Compound; Symmetry; Theory; Volume [Å³/atom]; experiment
rock-salt YbSe; Fm-3m; optB86b-vdW; 24; volume 26.09 Å³/atom (diffraction)
fluorapatite (Ca5(PO4)3F); -; r2SCAN+rVV10; 12; volume 12.50 Å³/atom (diffraction)
LuCd4O(BO3)3; Cm; revPBE; 12; volume 11.77 Å³/atom (293 K, diffraction)
YTe3; #63; r2SCAN+rVV10; 30; -